Sb4Se3Te3 in Pmn2_1, orthorhombic, +1% biaxial (010) strain at constant perpendicular cell length; PET-MAD-S 1.6+D3(BJ) (machine-learned potential); strain energy: 1.222 meV/atom; mean in-plane normal stress in the tension-positive convention: 0.637 GPa
TaNbO4 in P2_1/c, monoclinic, -1.5% biaxial strain parallel to (010); r2SCAN; cell parameter a: 5.644 Å; unit cell dimension b: 5.039 Å; unit-cell edge length c: 5.642 Å; density ρ: 8.042 g/cm3; average nearest-neighbour interatomic distance: 1.998 Å; shortest O–neighbor distance in the first coordination shell: 1.996 Å
CdMg2O3 in P3m1; MACE-MPA-0 (machine-learned potential); volume per atom: 13.7 A^3/atom
TaNb3S7Te in Cm, monoclinic; vdW-DF-cx; volume per atom: 20.2 A^3/atom
Cr4VN5 in R-3m, rhombohedral; PET-OMat-S (machine-learned potential); GH: 122.8 GPa; polycrystalline Young's modulus (Hill): 312.7 GPa; elastic stiffness c11: 393.6 GPa; elastic stiffness c12: 137.6 GPa; elastic stiffness c13: 166.3 GPa; elastic stiffness c33: 343.3 GPa
Au4GaPb in R3, rhombohedral; r2SCAN (remark: doubtful: it includes the strain energy of another functional's geometry); E_f: 0.01 eV atom⁻¹
Hf3ZrO8 in I-42m; PBEsol (remark: without LO-TO splitting); highest Γ-point phonon frequency: 707 cm^-1
BaY2Zr in P-6m2, hexagonal, +0.5% axial strain in the [1-100] direction; PBEsol (remark: doubtful); avg. Fermi velocity vF: 2.388 10⁵ m/s
α-LiAlO2 in R-3m, -1% biaxial strain in the (0001) plane; PBEsol (remark: without LO-TO splitting); highest Γ-point phonon frequency: 727 cm^-1
Zr3Si3N8 in P-6; PBE; volume per atom: 13.9 A^3/atom
Li2GeS3 in Cc, monoclinic; LDA; calculated energy gap: 2.17 eV
GdCuPbSe3 in Pnma, orthorhombic; PBE+U; cell parameter a: 10.79 Å; unit cell dimension b: 4.100 Å; unit-cell edge length c: 13.68 Å
anatase TiO2 in I41/amd, +2.4% biaxial strain in the (001) plane; GFN1-xTB (tight binding) (remark: doubtful); reciprocal of the direction-averaged inverse hole effective mass: 1.340 m_e; vs experiment: unstrained TiO2 (anatase, I41/amd): hole mass 0.8 m_e (298 K)
vacancy-ordered double perovskite Cs2SnCl6 in Fm-3m; r²SCAN+SOC; volume per atom: 32.0 A^3/atom; vs experiment: volume 30.77 Å³/atom (diffraction)
PbSn2Se3 in P-3m1, trigonal, -3% axial strain in the [0001] direction; SevenNet-l3i5 (machine-learned potential); volume per atom: 28.4 A^3/atom
BaSn2PAs in P4mm; r2SCAN; volume per atom: 34.1 A^3/atom
Au2PbS3 in Cc, monoclinic, +1% strain along the [010] axis, no transverse cell relaxation; HSE06@PBE; calculated energy gap: 0.81 eV
SnGeC2 in Cm, monoclinic, +0.5% biaxial strain parallel to (001); TASK; electron effective mass: 0.18 m_e
delafossite PtCoO2, +1% axial strain in the [0001] direction; PBEsol; cell parameter a: 2.798 Å; unit-cell edge length c: 17.91 Å; density ρ: 11.74 g/cm3; average nearest-neighbour interatomic distance: 1.918 Å; shortest Pt–neighbor distance in the first coordination shell: 2.004 Å; distance from Pt to its farthest first-shell neighbor: 2.004 Å; vs experiment: unstrained PtCoO2 (delafossite, R-3m): a = 2.82, c = 17.8 Å
Tl2OsCl3Br3 in Fmm2, +3.6% biaxial strain in the (001) plane; PBEsol; density of states within about 0.2 eV of the Fermi energy: 0.511 states/eV per atom; DOS spin polarization near EF: -95.26 %; maximum spin magnetic moment on a single atom: 1.252 μB; strain energy: 4.138 meV/atom; mean in-plane normal stress in the tension-positive convention: 0.661 GPa
Mg2GeZnO4 in P4/mmm, tetragonal; MACE-MPA-0 (machine-learned potential); E_f: -1.87 eV atom⁻¹
Ag2Cu7Sn2Sb in P3m1, trigonal; SevenNet-l3i5 (machine-learned potential); volume per atom: 15.9 A^3/atom
CaIn in Pm-3m, -2% uniaxial strain along [111]; PET-MAD-S 1.6 (machine-learned potential); volume per atom: 27.7 A^3/atom
W2S3Se in P-3m1, trigonal; PBE+D3(BJ); energy per atom referenced to the P3m1 atomic arrangement: 0.909 meV/atom